We ran PET-OMat-S (machine-learned potential) on orthorhombic MoW2Si6 [C222] ((100) plane strained biaxially by -2.4%) and found that its cell volume per atom is 13.1 Å^3/atom.
We ran PET-MAD-S 1.6 (machine-learned potential) on LiGaSiO4 [I212121] (at 3 GPa) and found that its cell volume per atom is 10.3 Å^3/atom. Experiment gives LiGaSiO4 (R3) at ambient pressure a volume of 11.64 Å³/atom (diffraction).
When cubic GeSi7 [P-43m] is calculated with DFT-LDA, the cell volume per atom is 20.0 Å^3/atom.
We ran GFN1-xTB (tight binding) on tetragonal Ga2InP3 [I-4m2] (uniaxially strained by -2.4% along [100]) and found that its cell volume per atom is 23.2 Å^3/atom.
When monoclinic SnSiO4 [P2] is calculated with GGA-PBE, the cell volume per atom is 15.9 Å^3/atom.
We ran RPBE on cubic BiNiRe [F-43m] and found that its cell volume per atom is 19.7 Å^3/atom.
We ran GGA-PBE on alpha-Ge3N4 and found that its cell volume per atom is 12.8 Å^3/atom.
When trigonal W4SeTe7 [P3m1] ((0001) plane strained biaxially by +2%) is calculated with rev-vdW-DF2, the cell volume per atom is 25.6 Å^3/atom.
We ran GGA-PBE on rhombohedral GaIn3O6 [R32] and found that its cell volume per atom is 12.4 Å^3/atom.
When orthorhombic InAlSc2N4 [Imma] (under 3 GPa) is calculated with GGA-PBE, the cell volume per atom is 11.2 Å^3/atom.
We ran GGA-PBE on α-Zr [P63/mmc] ((10-10) plane strained biaxially by +3%) and found that its cell volume per atom is 24.0 Å^3/atom. Experiment gives unstrained Zr (P63/mmc) a volume of 23.28 Å³/atom (diffraction).
When orthorhombic Mo2WNbSe8 [Imm2] ((010) plane strained biaxially by +1.5%) is calculated with PBE+D3(BJ), the cell volume per atom is 20.5 Å^3/atom.
We ran GGA-PBE on Sn3C2Ge [I-4m2] (+2% uniaxial strain along [110]) and found that its cell volume per atom is 21.1 Å^3/atom.
When GaBSF4 [F-43m] is calculated with GGA-PBEsol, the cell volume per atom is 12.1 Å^3/atom.
When tetragonal GaIn2As3 [I-4m2] ((001) plane strained biaxially by -2.4%) is calculated with DFT-LDA, the cell volume per atom is 25.0 Å^3/atom.
We ran PET-OMat-S (machine-learned potential) on monoclinic Ni4ZrCaGe4 [C2/m] and found that its cell volume per atom is 15.7 Å^3/atom.
We ran r²SCAN on orthorhombic TaCu2KSe4 [Ama2] ((010) plane strained biaxially by +2%) and found that its cell volume per atom is 26.9 Å^3/atom. As measured, unstrained TaCu2KSe4 (Ama2) has a volume of 25.52 Å³/atom (diffraction).
We ran r2SCAN+D3(BJ) on monoclinic Mo2SSe2Te [Cm] (uniaxially strained by -1.2% along [001]) and found that its cell volume per atom is 20.8 Å^3/atom.
When Mg2ZnO3 [Immm] is calculated with revPBE, the cell volume per atom is 10.1 Å^3/atom.
When orthorhombic Al3Ni2La5 [Cmcm] is calculated with GGA-PBE, the cell volume per atom is 25.6 Å^3/atom.
We ran MACE-MPA-0 (machine-learned potential) on fluorite-type In2Au ((001) plane strained biaxially by -0.5%) and found that its cell volume per atom is 24.9 Å^3/atom. In the lab, unstrained In2Au (Fm-3m) shows a volume of 22.91 Å³/atom (diffraction).
When orthorhombic tridymite (SiO2) [C2221] (-1% biaxial strain in the (001) plane) is calculated with PET-OMAD-S (machine-learned potential), the cell volume per atom is 15.0 Å^3/atom. As measured, unstrained SiO2 (C2221) has a volume of 15.08 Å³/atom (diffraction).
When rhombohedral PbGeO3 [R32] is calculated with r2SCAN+rVV10, the cell volume per atom is 12.8 Å^3/atom. As measured, PbGeO3 (R-3) has a volume of 17.08 Å³/atom (293 K, diffraction).
When Sr2Zr2SSe5 [Amm2] is calculated with GGA-PBE, the cell volume per atom is 27.9 Å^3/atom.